Simulation summary

Within rev-vdW-DF2, rhombohedral boron monosulfide is found to have an average volume per atom of 13.7 Å3/atom. Ba3Lu4O9 (R32) (+2% isotropic strain within the (0001) plane) was studied in SevenNet-0 (machine-learned potential), where its average volume per atom equals 16.9 Å3/atom. When unstrained Ba3Lu4O9 (R3) is measured, the volume is 16.24 Å³/atom (diffraction). C4NbTi2W (P4mm) was studied in PET-MAD-S 1.6 (machine-learned potential), where its average volume per atom equals 10.5 Å3/atom. Within MACE-MPA-0 (machine-learned potential), Zr3Mo (P4/nmm) is found to have an average volume per atom of 21.1 Å3/atom. ordered ZrTe0.5S0.5 (Pmc2_1) was studied in GGA-PBEsol, where its average volume per atom equals 21.6 Å3/atom. Within SCAN, lead(IV) sulfide (Pnnm) is found to have an average volume per atom of 27.8 Å3/atom. AgBaGeZn2 (I4mm) was studied in PET-MAD-S 1.6 (machine-learned potential), where its average volume per atom equals 22.4 Å3/atom. Within r²SCAN+SOC, Cs2H6Sn (P-3m1) is found to have an average volume per atom of 18.3 Å3/atom. Ba2CuGe6Ni (Amm2) was studied in GGA-PBEsol, where its average volume per atom equals 20.1 Å3/atom. AuHfNbTa (F-43m) was studied in SevenNet-l3i5 (machine-learned potential), where its average volume per atom equals 19.0 Å3/atom. Within r²SCAN, ZrPd3Au2 (Cmmm) (+2% biaxial strain in the (001) plane) is found to have an average volume per atom of 16.8 Å3/atom. Within GGA-PBEsol, BaCuPdSi (R3m) is found to have an average volume per atom of 21.5 Å3/atom. Within r²SCAN+SOC, BiLiRb2 (Cmcm) (+1% isotropic strain within the (001) plane) is found to have an average volume per atom of 42.1 Å3/atom. Zr2V2CN3 (Cmmm) was studied in HISS, where its average volume per atom equals 10.6 Å3/atom. Cu2MnSe4Si (I-42m) (-0.8% isotropic strain within the (001) plane) was studied in SevenNet-0 (machine-learned potential), where its average volume per atom equals 22.0 Å3/atom. Within GGA-PBEsol, FeGa12Ru3 (Amm2) (+2.4% isotropic strain within the (001) plane) is found to have an average volume per atom of 17.4 Å3/atom. Cu2Ir3La (P6/mmm) was studied in SG4, where its average volume per atom equals 16.4 Å3/atom. Within GGA-PBEsol, ordered Si1.5Ge0.5C (I-4m2) is found to have an average volume per atom of 13.1 Å3/atom. Within BEEF-vdW, Fe3PbGe2 (P-6m2) is found to have an average volume per atom of 17.1 Å3/atom. Within PET-OMAD-S (machine-learned potential), γ-TiAl (P4/mmm) is found to have an average volume per atom of 15.8 Å3/atom. Within SevenNet-0+D3(BJ) (machine-learned potential), HfS3Se5Sn3 (P3m1) (+1% strain applied along the [11-20] axis) is found to have an average volume per atom of 23.9 Å3/atom. TiAuNiAl (F-43m) was studied in r²SCAN, where its average volume per atom equals 14.6 Å3/atom. GaIn3S2Se2 (R3m) (under 1.5 GPa) was studied in r²SCAN+D3(BJ), where its average volume per atom equals 25.5 Å3/atom. Within GGA-PBEsol, AgPdY2 (P4/mmm) is found to have an average volume per atom of 21.9 Å3/atom. Within r²SCAN, YCuSn (P4/nmm) is found to have an average volume per atom of 22.0 Å3/atom. Within HSE06, AuTiW (P-3m1) is found to have an average volume per atom of 16.2 Å3/atom. Within GGA-PBEsol, BaLiMg2 (P4/mmm) is found to have an average volume per atom of 31.5 Å3/atom. Within PET-OMAD-S (machine-learned potential), SZr2 (P6_3/mmc) (-0.75% strain applied along the [0001] axis) is found to have an average volume per atom of 19.7 Å3/atom. Within SG4, silver(I) telluride (P6_3/mmc) is found to have an average volume per atom of 24.1 Å3/atom. Experimentally, Ag2Te (P21/c) has a volume of 22.58 Å³/atom (295 K, diffraction). In2Al4N3P3 (Cm) was studied in PET-MAD-S 1.6 (machine-learned potential), where its average volume per atom equals 16.5 Å3/atom. montroydite (mercury oxide) was studied in HSE06+D3(BJ), where its average volume per atom equals 16.3 Å3/atom. In experiments on it, the volume is 16.07 Å³/atom (diffraction). Al2In2NP3 (P3m1) was studied in GFN1-xTB (tight binding), where its average volume per atom equals 21.7 Å3/atom.